Calculated properties

When TiZr$_{2}$Hf$_{3}$N$_{6}$ (space group C2/m, No. 12) (under uniaxial strain of +3.6% in the [001] direction) is calculated with r²SCAN, the atomic volume is 12 Å3/atom.
When HfZrGe2O8 (space group I-4) (+1% biaxial strain in the (001) plane) is calculated with SevenNet-l3i5+D3(BJ) (machine-learned potential), the atomic volume is 11 Å3/atom.
When altaite (lead telluride) is calculated with B3LYP, the calculated bandgap energy is 1.8 eV. In the lab, it shows a band gap of 0.29 eV (powder, diffuse reflectance).
When CoTiGe$_{2}$ (space group Pmn2$_{1}$, No. 31) is calculated with GGA-PBEsol, the average DOS within approximately ±0.2 eV of the Fermi level is 0.594 states/eV per atom.
When 10H-silicon carbide (space group P3m1, No. 156) (under uniaxial strain of +2% in the [0001] direction) is calculated with GGA-PBEsol, the calculated bandgap energy is 1.8 eV. Experimentally, unstrained SiC (α (wurtzite), P63mc) has a band gap of 3.3 eV (indirect).
We ran GGA-PBEsol on Cr$_{2}$AlCuTe$_{6}$ (space group R3, No. 146) and found that its lattice parameter along the a axis is 6.867 angstrom, its cell parameter along the c axis is 17.36 angstrom, its density is 6.749 g cm⁻³ and its average nearest-neighbor distance is 2.676 angstrom.
When SiSn (space group R3m, No. 160) is calculated with SCAN, the effective mass of electrons is 0.14 m_e.
When a freestanding sheet of SnHfSeS$_{3}$ (uniaxial strain of +0.8% in the sheet plane, transverse to the shortest primitive vector) is calculated with GGA-PBE, the ΔE vs. the undeformed cell is 0.365 meV/atom and the 2D uniaxial stress σ (positive in tension) is 0.441 N/m.
When LiCs$_{2}$SbBr$_{6}$ (space group Amm2, No. 38) is calculated with PET-MAD-S 1.6 (machine-learned potential), the atomic volume is 36 Å3/atom.
When monoclinic sodium hydroxide (+2% biaxial strain in (001), no Poisson relaxation) is calculated with GGA-PBE (remark: doubtful), the directionally averaged hole effective mass (harmonic mean) is 1.436 m_e.
We ran GW (G0W0 from LDA) on HZO (space group P-4m2, No. 115) (under uniaxial strain of +2.4% in the [001] direction) and found that its calculated bandgap energy is 6.2 eV.
We ran GGA-PBEsol on Zn$_{2}$CdTe$_{3}$ (space group P3m1, No. 156) and found that its lattice parameter along the a axis is 4.383 angstrom, its cell parameter along the c axis is 10.81 angstrom, its density is 5.778 g cm⁻³ and its average nearest-neighbor distance is 2.657 angstrom.
When BiAs (space group R3m) is calculated with GGA-PBEsol, the atomic volume is 27 Å3/atom.
We ran GGA-PBE on NaLaZr2O6 (space group Imm2) (+3.6% biaxial strain in the (001) plane) and found that its calculated bandgap energy is 3.4 eV.
When AlGa$_{2}$ScO$_{6}$ (space group Cm, No. 8) is calculated with GLLB-SC, the calculated bandgap energy is 5.1 eV.
When TiHfPb$_{2}$O$_{6}$ (space group P4/mmm, No. 123) is calculated with GGA-PBE, the directionally averaged hole effective mass (harmonic mean) is 0.437 m_e.
When Zn$_{2}$SrN$_{2}$ (space group P2/m, No. 10) (under uniaxial strain of +0.8% in the [100] direction) is calculated with PET-MAD-S 1.6 (machine-learned potential), the ΔE vs. the undeformed cell is 0.314 meV/atom and the uniaxial stress σ (positive in tension) is 0.852 GPa.
When TiAu (space group Pm-3m) (on the lattice of TiFe) is calculated with GGA-PBE, the net spin moment is 0.0 Bohr magnetons per atom.
We ran HSE on a freestanding sheet of tungsten diselenide and found that its calculated direct gap E$_{g}$,dir is 2.217 eV.
We ran optB88-vdW on Ge$_{3}$Hf$_{3}$N$_{8}$ (space group Pm, No. 6) and found that its effective mass of electrons is 0.28 m_e.
When SnGeSi$_{4}$N$_{8}$ (space group Pm, No. 6) ((001) plane strained biaxially by +1.5%) is calculated with PET-MAD-S 1.6 (machine-learned potential), the atomic volume is 12 Å3/atom.
When SnHfCd$_{4}$O$_{8}$ (space group P2/m, No. 10) (at 5 gigapascals) is calculated with SevenNet-l3i5 (machine-learned potential), the atomic volume is 13 Å3/atom.
When Cd$_{2}$SSe (space group P-4m2, No. 115) is calculated with GW (G0W0 from LDA), the calculated bandgap energy is 1.4 eV.
We ran rev-vdW-DF2 on Hf3SSe5 (space group R3) (-0.5% biaxial strain in the (0001) plane) and found that its atomic volume is 24 Å3/atom.
We ran EAM (force field) on Ni$_{3}$PtFe$_{4}$ (space group C2/m, No. 12) (remark: without LO-TO splitting) and found that its highest optical phonon frequency at Γ is 291 1/cm.
When Ni$_{4}$GeSi$_{3}$ (space group P2$_{1}$, No. 4) (at 2 gigapascals) is calculated with GGA-PBEsol, the average DOS within approximately ±0.4 eV of the Fermi level is 0.276 states/eV per atom.
When a freestanding sheet of VHf$_{2}$Se$_{6}$ (isotropic in-plane strain of -1.2%) is calculated with WC, the net spin moment is 0.1 Bohr magnetons per atom.
We ran GGA-PBEsol on Ag5AsBr2 (space group #166) (at 0.5 GPa) and found that its lattice parameter along the a axis is 4.328 angstrom, its cell parameter along the c axis is 32.54 angstrom, its density is 7.308 g cm⁻³, its average nearest-neighbor distance is 2.690 angstrom, its d$_{min}$(Br–first shell) is 2.882 angstrom and its largest Br–ligand distance in the first coordination shell is 3.192 angstrom.
We ran LDA+U on β-H$_{2}$CoO$_{2}$ ((0001) plane strained biaxially by -0.5%) and found that its spin polarization near the Fermi level is -100 % and its highest spin magnetic moment among all atomic sites is 2.653 μB.
When GaAl$_{3}$B$_{2}$N$_{6}$ (space group P1, No. 1) is calculated with HSE, the calculated direct gap E$_{g}$,dir is 5.928 eV.
We ran PBE+U on TlCrV2O8 (space group P21/m) and found that its highest spin magnetic moment among all atomic sites is 1.200 μB.
We ran MACE-MPA-0 (machine-learned potential) on nickel ((111) plane strained biaxially by -0.75%) and found that its atomic volume is 11 Å3/atom. In experiments on unstrained Ni (Fm-3m), the volume is 10.94 Å³/atom (293 K, diffraction).